Simulation summary

bcc niobium (+1.5% uniaxial strain along [001]) was studied in vdW-DF2, where its DOS near EF (about ±0.2 eV) equals 1.726 states/eV per atom, its mean carrier speed at the Fermi energy equals 4.998 10⁵ m/s, its ħω_p (directional average) equals 8.568 eV, its ab-plane unscreened plasma frequency equals 8.613 eV, its Drude plasma energy ħω_p along the c axis equals 8.477 eV and its direction-averaged ρλ equals 4.122 10⁻¹⁶ Ω m². In the lab, unstrained Nb (Im-3m) shows a plasma energy of 7.91 eV (from infrared Drude fit, optical), a plasma energy of 7.21 eV (from infrared Drude fit, optical) and a product of resistivity and mean free path of 3.7 10⁻¹⁶ Ω m² (the empirical constant of Goodman and Kuhn).

Within HSE06, MgYScAl (F-43m, No. 216) is found to have a DOS near EF (about ±0.2 eV) of 0.424 states/eV per atom, a mean carrier speed at the Fermi energy of 4.871 10⁵ m/s, a Hill shear modulus of 43.83 GPa, a Young's modulus (Voigt–Reuss–Hill average) of 106.5 GPa, an elastic stiffness coefficient c11 of 89.59 GPa and an elastic stiffness coefficient c12 of 48.33 GPa.

Within TM, ScZrTi2Bi2 (I4mm) is found to have a DOS near EF (about ±0.2 eV) of 0.814 states/eV per atom.

BaGa4Si3 (P4/mmm) was studied in r2SCAN, where its DOS near EF (about ±0.2 eV) equals 0.280 states/eV per atom.

HfTiSe2Te2 (P2/m, No. 10) (+2% uniaxial strain along [010]) was studied in rVV10, where its DOS near EF (about ±0.2 eV) equals 0.311 states/eV per atom, its strain-induced change in total energy equals 1.621 meV atom⁻¹ and its longitudinal stress in uniaxial tension (+) or compression (−) equals 1.104 GPa.

Within r2SCAN, PtGe2 (Pnnm) (on the lattice of PtSi2) is found to have a DOS near EF (about ±0.2 eV) of 0.303 states/eV per atom, a ħω_p (directional average) of 4.184 eV and a direction-averaged ρλ of 17.51 10⁻¹⁶ Ω m².

Ti2CN (Pmmn, No. 59) was studied in r2SCAN, where its DOS near EF (about ±0.2 eV) equals 0.277 states/eV per atom.

Within PBEsol, RuRhAl2 (Fm-3m, No. 225) is found to have a DOS near EF (about ±0.2 eV) of 0.300 states/eV per atom, a mean carrier speed at the Fermi energy of 7.855 10⁵ m/s, a ħω_p (directional average) of 6.301 eV and a direction-averaged ρλ of 10.85 10⁻¹⁶ Ω m².

Within PBEsol, In3BP3Sb (P3m1, No. 156) is found to have a DOS near EF (about ±0.2 eV) of 0.230 states/eV per atom.

Zr2TaIn (P4/mmm) was studied in PBEsol, where its DOS near EF (about ±0.2 eV) equals 0.986 states/eV per atom, its mean carrier speed at the Fermi energy equals 3.476 10⁵ m/s, its Hill shear modulus equals 44.37 GPa, its Young's modulus (Voigt–Reuss–Hill average) equals 118.4 GPa, its elastic stiffness coefficient c11 equals 158.3 GPa and its elastic stiffness coefficient c12 equals 118.7 GPa.

MoTiSiGe3 (C2, No. 5) (-2.25% biaxial strain in the (010) plane) was studied in AM05, where its DOS near EF (about ±0.2 eV) equals 0.425 states/eV per atom, its strain-induced change in total energy equals 19.38 meV atom⁻¹ and its half-trace of the in-plane stress tensor (compression negative) equals -9.607 GPa.

Within r2SCAN, Mo3B2 (P4/mbm, No. 127) is found to have a DOS near EF (about ±0.2 eV) of 0.465 states/eV per atom.

Within r2SCAN+SOC, SrMgCu2Hg2 (P-3m1, No. 164) is found to have a DOS near EF (about ±0.2 eV) of 0.398 states/eV per atom.

WC-type ruthenium monoboride (+1% biaxial strain in the (10-10) plane) was studied in r2SCAN, where its DOS near EF (about ±0.2 eV) equals 0.262 states/eV per atom, its mean carrier speed at the Fermi energy equals 6.937 10⁵ m/s, its strain-induced change in total energy equals 4.425 meV atom⁻¹ and its half-trace of the in-plane stress tensor (compression negative) equals 6.892 GPa.

MoW2N3 (Cm) was studied in AM05, where its DOS near EF (about ±0.2 eV) equals 0.516 states/eV per atom.

Within PBEsol, LaAuGa6 (P4/mmm) (at 20 GPa) is found to have a DOS near EF (about ±0.2 eV) of 0.245 states/eV per atom.

Within LDA, TiPtS2Se2 (P-3m1) (at 4.5 GPa) is found to have a DOS near EF (about ±0.2 eV) of 0.246 states/eV per atom.

Within LDA, SrMn2As2 (P-3m1, No. 164) (on the lattice of SrMn2P2) is found to have a DOS near EF (about ±0.2 eV) of 0.700 states/eV per atom, an electron spin polarization in an energy window around EF of 22.79 % and a max. atomic spin moment ms of 1.596 μ_B. Experimentally, unstrained SrMn2As2 (trigonal CaAl2Si2-type, P-3m1) has an ordered moment of 3.6 μB (for Mn, neutron diffraction).

BaRuP (P4/nmm, No. 129) was studied in GAM, where its DOS near EF (about ±0.2 eV) equals 0.560 states/eV per atom.

Within r2SCAN, VN (P-62m) (on the lattice of TiN) is found to have a DOS near EF (about ±0.2 eV) of 0.355 states/eV per atom.

PdAuPtSn2 (P3m1) (on the lattice of PdAuNiSn2) was studied in r2SCAN, where its DOS near EF (about ±0.2 eV) equals 0.360 states/eV per atom.

Within WC, VRu2 (Immm) is found to have a DOS near EF (about ±0.2 eV) of 1.418 states/eV per atom and a mean carrier speed at the Fermi energy of 3.220 10⁵ m/s.

MnPt5 (Cmmm, No. 65) was studied in HSEsol, where its DOS near EF (about ±0.2 eV) equals 0.473 states/eV per atom, its electron spin polarization in an energy window around EF equals 19.31 % and its max. atomic spin moment ms equals 4.308 μ_B.

RuNiSi2 (Cm, No. 8) was studied in PBEsol, where its DOS near EF (about ±0.2 eV) equals 0.298 states/eV per atom, its mean carrier speed at the Fermi energy equals 3.289 10⁵ m/s, its Hill shear modulus equals 103.7 GPa, its Young's modulus (Voigt–Reuss–Hill average) equals 270.0 GPa, its ħω_p (directional average) equals 2.878 eV and its direction-averaged ρλ equals 24.22 10⁻¹⁶ Ω m².

Within MS-B86bl, V2MoRh (P4/mmm) is found to have a DOS near EF (about ±0.2 eV) of 1.125 states/eV per atom and a mean carrier speed at the Fermi energy of 3.024 10⁵ m/s.

Within PBEsol, Hf2ZrWN4 (P3m1) is found to have a DOS near EF (about ±0.2 eV) of 0.407 states/eV per atom, a Hill shear modulus of 139.5 GPa, a Young's modulus (Voigt–Reuss–Hill average) of 360.8 GPa, an elastic stiffness coefficient c11 of 503.9 GPa, an elastic stiffness coefficient c12 of 186.1 GPa and an elastic stiffness coefficient c13 of 192.3 GPa.

SrAu2Ga (C2/m, No. 12) (on the lattice of SrCu2Ga) was studied in PBEsol, where its DOS near EF (about ±0.2 eV) equals 0.497 states/eV per atom and its mean carrier speed at the Fermi energy equals 7.142 10⁵ m/s.

ScMnRhPt (F-43m, No. 216) was studied in r2SCAN+SOC, where its DOS near EF (about ±0.2 eV) equals 0.338 states/eV per atom, its max. atomic spin moment ms equals 4.110 μ_B and its magnitude of the largest atomic orbital magnetic moment equals 0.045 μ_B.

Within r2SCAN+rVV10, CdCuO2 (I-42d, No. 122) is found to have a DOS near EF (about ±0.2 eV) of 0.374 states/eV per atom, an electron spin polarization in an energy window around EF of -96.96 % and a max. atomic spin moment ms of 0.632 μ_B.

Within r2SCAN, LaYPdCu (Amm2) is found to have a DOS near EF (about ±0.2 eV) of 0.743 states/eV per atom, a mean carrier speed at the Fermi energy of 3.950 10⁵ m/s, a ħω_p (directional average) of 3.850 eV and a direction-averaged ρλ of 15.16 10⁻¹⁶ Ω m².

Within HSEsol, Ti2GaGe3 (Amm2, No. 38) (remark: doubtful: the k-mesh, or the interpolation on it, may be too coarse) is found to have a DOS near EF (about ±0.2 eV) of 0.243 states/eV per atom.

Within PBEsol, HfNbV2C4 (P2/m, No. 10) is found to have a DOS near EF (about ±0.2 eV) of 0.447 states/eV per atom, a Hill shear modulus of 210.9 GPa, a Young's modulus (Voigt–Reuss–Hill average) of 512.0 GPa, a Voigt-Reuss-Hill Poisson ratio ν_VRH of 0.214, a speed of sound (longitudinal, polycrystalline) of 8.201 km s⁻¹ and an isotropic aggregate VS of 4.947 km s⁻¹.